Computed values

ZnGeN₂ (zinc germanium nitride) [R3m]
functional: DFT (LDA)
remark: doubtful: it includes the strain energy of another functional's geometry
heat of formation: -0.29 eV/atom

Nb2VSi6 [C222]
functional: DFT-PBE
remark: doubtful: it includes the strain energy of another functional's geometry
heat of formation: -0.51 eV/atom

LaIr2Si2 [I4/mmm]
functional: DFT-PBEsol
product of resistivity and electron mean free path along the c direction: 11.04 10⁻¹⁶ Ω m²

RuCuAl4 [P4/mmm], +1.5% biaxial strain in the (110) plane
functional: PET-OMAD-S (machine-learned potential)
atomic volume: 16.5 Å3/atom

InScPI [P-6m2], on the lattice of InScAsI
functional: rev-vdW-DF2
average nearest-neighbor distance ⟨dNN⟩: 2.694 Å
average nearest-neighbor distance at the 4-coordinate P site: 2.481 Å

SiSn [P6₃mc], (0001) plane strained biaxially by +0.5%
functional: DFT-PBE
lowest zone-center optical phonon frequency (negative if imaginary): 43.42 cm-1

Sc2AlN3 [P-3m1], -1.6% uniaxial strain along [0001]
functional: CHGNet 0.3.0+D3(BJ) (machine-learned potential)
strain-induced change in total energy: 2.259 meV atom⁻¹
σ_uniaxial (tensile > 0): -4.313 GPa

Al₃B₅N₈ [Pmm2], 1 GPa
functional: rev-vdW-DF2
a-axis length: 2.703 Å
b-axis length: 6.140 Å
c: 9.700 Å
theoretical density: 2.548 g/cm3
average nearest-neighbor distance ⟨dNN⟩: 1.525 Å
minimum first-shell distance around Al: 1.695 Å

W₂Co₉Ni₁₂B₆ [Fm-3m]
functional: DFT-PBE
maximum site-projected spin moment: 1.800 μB

W₃MoSe₈ [Pmm2], (010) plane strained biaxially by +3%
functional: rev-vdW-DF2
calculated minimum vertical band gap: 1.107 eV

3R-molybdenum disulphide [R3m], (0001) plane strained biaxially by +1.5%
functional: HSE06@PBE
calculated minimum vertical band gap: 2.077 eV

Mo₃Sb₂ [R-3m], 3 GPa
functional: DFT (r2SCAN)
density of states within about 0.2 eV of the Fermi energy: 0.658 states/eV per atom

B2 PtTi [Pm-3m]
functional: EAM (force field)
remark: without LO-TO splitting
highest-frequency Γ mode without LO–TO splitting: 204 cm-1

cubic RbCdF3 [Pm-3m]
functional: PBE+D4
atomic volume: 18.0 Å3/atom

Ga4Al4N7P [Cm]
functional: SCAN
remark: doubtful: it includes the strain energy of another functional's geometry
heat of formation: -0.95 eV/atom

L10 iron platinum [P4/mmm]
functional: DFT-PBE
density of states within about 0.2 eV of the Fermi energy: 0.623 states/eV per atom
avg. Fermi velocity vF: 5.315 10⁵ m/s
spin polarisation near the Fermi level: -35.66 %
maximum site-projected spin moment: 2.877 μB
experimental value: ordered moment = 2.8 μB (for Fe, by neutron diffraction, on a bulk sample)

Ge₆Sn₂Se₇Te [Pm], (001) plane strained biaxially by -1.5%
functional: DFT (r2SCAN)
atomic volume: 25.3 Å3/atom

W2CrO9 [Cmmm]
functional: DFT-PBE
lowest zone-center optical phonon frequency (negative if imaginary): -656.0 cm-1

GeSb₂Te₄ (GST124) [I-4m2], 1.5 GPa
functional: DFT-PBEsol
volume change: -2.938 %

CsCdI₂Br [C2]
functional: PBE+SOC
remark: doubtful
electron band mass: 0.24 m_e

LiCuZrS₃ [Cmcm], (001) plane strained biaxially by +0.75%
functional: DFT-PBEsol
calculated bandgap: 0.49 eV

calcite-type vanadium borate, antiferromagnetic order between adjacent (0001) planes
functional: DFT (r2SCAN)
remark: doubtful: it includes the strain energy of another functional's geometry
energy relative to the ferromagnetically initialized configuration: 40.41 meV per V atom

hexagonal alpha-aluminium sulfide, (0001) plane strained biaxially by +1%
functional: HSE06@PBE
calculated bandgap: 4.12 eV
experimental value: unstrained Al2S3 (α, P61): band gap = 4.1 eV (300 K)

BiSbTe₃, nanosheet, +3% in-plane biaxial strain
functional: PBE+D3
strain-induced change in total energy: 14.56 meV atom⁻¹
average in-plane stress (tensile positive): 2.222 N/m